crystal & space group & system & observed & method & result \\
\hline
Pt$_2$GeSi & Pmc2$_1$ & - & - & GGA-PBE & enthalpy of formation -0.5 eV/atom \\
theta-Al2O3 & C2/m & at 7.5 GPa & Al2O3 (C2/m): a = 11.854, b = 2.904, c = 5.622 Å (neutron powder diffraction, on the paper's own axes); Al2O3 (θ, C2/m) at ambient pressure: density 3.69 g/cm³ & GGA-PBEsol & cell parameter a 11.64 Å; lattice parameter b 2.898 Å; c lattice constant 5.613 Å; D$_{calc}$ 3.689 g/cm^3; average nearest-neighbour interatomic distance 1.781 Å; shortest O–neighbor distance in the first coordination shell 1.755 Å \\
Ga$_6$AgIr & P$\bar{6}$m2 & 4 GPa & - & LDA & density of electronic states g(E) within roughly 0.2 eV on either side of the Fermi level 0.384 states/eV per atom \\
Pb$_3$CdO$_4$ & - & nanosheet & - & HSE06@PBE & calculated direct gap E$_g$,dir 3.338 eV \\
GeO & - & sheet & - & GGA-PBEsol & calculated band gap E$_g$ 2.1 eV \\
AlGaN$_2$ & P4/mmm & (001) plane strained biaxially by -0.8% & - & GGA-PBEsol & E$_{strain}$ 1.576 meV atom⁻¹; mean in-plane stress σ$_∥$ (positive = tensile) -3.524 GPa \\
Ag$_3$Ni & P4/mmm & - & - & MACE-MPA-0 (machine-learned potential) & frequency of the lowest Γ-point optical mode (negative values denote imaginary frequencies) 79.00 cm-1 \\
Os$_2$ThB$_2$ & Fddd & (010) plane strained biaxially by +1% & - & r²SCAN & volume per atom 15 Å3/atom \\